Calculated properties

Task: estimate the DFT (r2SCAN) result for rhombohedral Al7P3As2Sb2 (R3m, #160) (under biaxial strain of -3% in the (0001) plane).
Answer: volume 23 Å³ per atom

Task: estimate the DFT-PBEsol result for hcp cobalt metal (P = 10 GPa) (remark: without LO-TO splitting).
Answer: top optical phonon 300 cm⁻¹

Q: What does PET-OMat-S (machine-learned potential) give for trigonal GaYN2 (P3m1, #156)?
A: The volume is 15 Å³ per atom.

Task: estimate the MACE-MPA-0 (machine-learned potential) result for trigonal MoW2HfN4 (P-3m1, #164) (under biaxial strain of +3% in the (10-10) plane).
Answer: volume 11 Å³ per atom

Task: estimate the DFT-PBE result for orthorhombic Sn2S3Te (Ima2, #46) (sheared by +3% between the [100] and [001] axes).
Answer: energy relative to the unstrained cell 1.051 meV/atom and shear stress 0.420 GPa

Q: What does DFT-PBEsol give for rhombohedral CoLiOSe (R3m, #160)?
A: The lattice constant a is 3.148 Å, the lattice constant c is 17.28 Å, the density is 5.402 g/cm³, the mean distance to the nearest neighbour is 2.078 Å, the shortest distance from Co to its first shell of neighbours is 2.136 Å and the longest distance from Co to its first shell of neighbours is 2.234 Å.

Q: What does PW91 give for IrNiSi4 (R-3m) (at 2.5 GPa)?
A: The density of states within about 0.2 eV of the Fermi level is 0.218 states/eV per atom.

Q: What does TPSS give for monoclinic RuHfCa2O6 (C2/m, #12) (remark: doubtful: it includes the strain energy of another functional's geometry)?
A: The energy of formation is -2.6 eV per atom.

Q: What does DFT-PBE give for trigonal HgCd2STe2 (P3m1, #156)?
A: The lowest optical phonon at the zone centre (negative if imaginary) is 21.55 cm⁻¹.

Q: What does AM05 give for rhombohedral lithium metaniobate (R3c, #161) (-2% uniaxial deformation along [1-100])?
A: The calculated band gap is 3.5 eV.
Experimentally, unstrained LiNbO3 (R3c) has an optical gap of 3.78 eV (single crystal, indirect, non-reduced crystal, optical absorption).

Task: estimate the DFT-PBEsol result for AlPt3 (Pm-3m).
Answer: energy of formation -0.7 eV per atom
Experimentally, AlPt3 (P4/mbm) has a formation enthalpy of -280 kJ/mol (quoted from the de Boer 1988 and Pretorius 1991 compilations).

Task: estimate the GFN1-xTB (tight binding) result for a sheet of PbSe (+2% biaxial strain in its plane).
Answer: energy relative to the unstrained cell 10.52 meV/atom and mean in-plane stress, positive in tension 1.935 N/m

Q: What does DFT-PBE give for cubic lead hafnium oxide (Pm-3m, #221) (remark: without LO-TO splitting)?
A: The top optical phonon is 546 cm⁻¹.

Q: What does SevenNet-0 (machine-learned potential) give for tetragonal CrBaSb2 (I4/mmm, #139) (-1.5% uniaxial deformation along [001])?
A: The energy relative to the unstrained cell is 0.698 meV/atom and the uniaxial stress, positive in tension is -0.506 GPa.

Q: What does DFT-PBE give for monoclinic lithium iron(III) diphosphate (LiFeP2O7) (P21, #4) (-2% uniaxial deformation along [001]) (remark: not the ground state; doubtful)?
A: The mean electron mass is 7.78 electron masses.

Q: What does DFT-PBE give for Co2InSb (P21)?
A: The energy of formation is 0.2 eV per atom.

Q: What does r2SCAN+SOC give for orthorhombic Zn3Cd3S5Se (Pmm2, #25) (remark: doubtful)?
A: The density of states within about 0.4 eV of the Fermi level is 0.050 states/eV per atom.

Task: estimate the DFT-PBE result for CdHgS2 (P3m1).
Answer: calculated smallest direct gap 0.182 eV

Q: What does DFT-PBE give for Mn2PdZn (P4/mmm) (remark: not the ground state)?
A: The calculated band gap is 0.0 eV.

Q: What does PET-OMAD-S (machine-learned potential) give for hexagonal Pd6GeSi2 (P-6, #174)?
A: The energy of formation is -0.7 eV per atom.

Task: estimate the DFT-PBEsol result for trigonal Al3NiCoIr (P3m1, #156).
Answer: energy of formation -0.7 eV per atom

Task: estimate the DFT-PBEsol result for trigonal TiSi3C4 (P3m1, #156) (under biaxial strain of -0.8% in the (0001) plane).
Answer: strain normal to the (0001) plane 0.304 %

Q: What does DFT-PBE give for orthorhombic Ta3CN2 (Amm2, #38) (under biaxial strain of -0.5% in the (001) plane)?
A: The lattice constant a is 2.921 Å, the lattice constant b is 9.186 Å, the lattice constant c is 5.241 Å, the density is 13.77 g/cm³, the mean distance to the nearest neighbour is 2.100 Å and the shortest distance from Ta to its first shell of neighbours is 2.047 Å.

Task: estimate the DFT (r2SCAN) result for trigonal NbTaC (P-3m1, #164).
Answer: lowest optical phonon at the zone centre (negative if imaginary) 76.55 cm⁻¹

Q: What does LAK give for orthorhombic GaInN2 (Pmc21, #26)?
A: The calculated smallest direct gap is 1.223 eV.
As measured, In0.5Ga0.5N (alloy, wurtzite, P63mc) has a band gap of 1.75 eV (film, 295 K, optical absorption).

Q: What does PET-OMat-S (machine-learned potential) give for orthorhombic Sn2AuNi5 (Amm2, #38)?
A: The volume is 14 Å³ per atom.

Task: estimate the RPBE result for tetragonal NiPtSi2 (P4mm, #99).
Answer: density of states within about 0.2 eV of the Fermi level 0.270 states/eV per atom and mean Fermi velocity 5.534 10⁵ m/s

Task: estimate the DFT-PBE result for cubic Li3Bi (Fm-3m).
Answer: bulk modulus 29 GPa

Q: What does DFT-PBE give for gamma′-Fe4C (Pm-3m)?
A: The lowest optical phonon at the zone centre (negative if imaginary) is 153.8 cm⁻¹.

Task: estimate the DFT (LDA) result for orthorhombic NbLa3O7 (Cmcm, #63) (+2.4% uniaxial deformation along [100]).
Answer: hole mass (harmonic mean over directions) 1.926 m_e, energy relative to the unstrained cell 4.450 meV/atom and uniaxial stress, positive in tension 4.389 GPa

Q: What does DFT (r2SCAN) give for hexagonal SnLa2N2S2 (P-6m2, #187)?
A: The energy of formation is -1.0 eV per atom.

Task: estimate the DFT (LDA) result for trigonal Sn2AuAg2Cu (P-3m1, #164).
Answer: density of states within about 0.2 eV of the Fermi level 0.342 states/eV per atom